wurtzite aluminium nitride (#186) by LDA => calculated smallest direct gap 4.582 eV; vs measured: band gap 6.2 eV (wurtzite, 300 K, direct)
PbSb2Te4, atomically thin sheet by PBEsol => mean in-plane Young's modulus of the sheet 76.54 N/m
Au3Hf2In3 (#38) by PBEsol => density of states within about 0.2 eV of the Fermi level 0.495 states/eV per atom
hexagonal Fe3Sn, spins alternating (0001) planes by revPBE => density of states within about 0.2 eV of the Fermi level 0.904 states/eV per atom, largest spin moment on one atom 2.200 μB; vs measured: Fe3Sn (P63/mmc): ordered moment 2.2 μB (for Fe, saturation magnetisation)